First-principles data

Crystal  Space group  System  Functional  Result  measured
Ag-In compound Ag3In2  P-3m1  (20-21) surface  r2SCAN meta-GGA  surface energy 0.75 J/m²  -
Ge2ON2  Cmc2_1  -  r2SCAN meta-GGA  volume 13.9 Å³ per atom  volume 13.68 Å³/atom (diffraction)
cubic calcium metatantalate  -  -  r²SCAN+rVV10  density 7.08 g/cm³; energy above competing phases 95 meV/atom; cohesive energy 7.24 eV/atom  -
Zr2Ti2C3  C2/m  (001) surface  the study of adsorption in HSE06+D4 (starting from r²SCAN's structures)  adsorption energy of H by HSE06+D4 -1.60 eV; adsorption energy of N by HSE06+D4 -2.72 eV; adsorption energy of H less that of N by HSE06+D4 1.12 eV  -
Pb2WO5 (lead tungsten oxide)  C2/m  -  r2SCAN meta-GGA  electronic permittivity by r2SCAN 4.20  -
Nb3Zn3N (niobium zinc nitride)  Fd-3m  (111) surface  r2SCAN meta-GGA  surface energy 2.13 J/m²  -
MgZn2Se3 (magnesium zinc selenide)  Cc  indium substitutional on zinc (In_Zn)  r²SCAN, against HSE06's band edges  defect's donor level, below the conduction-band bottom 0.40 eV; defect's deepest level, from the nearer band edge 0.40 eV  -
anti-CdI2-type dititanium oxide(0001) surface  -  -  r2SCAN meta-GGA  surface energy 1.81 J/m²  -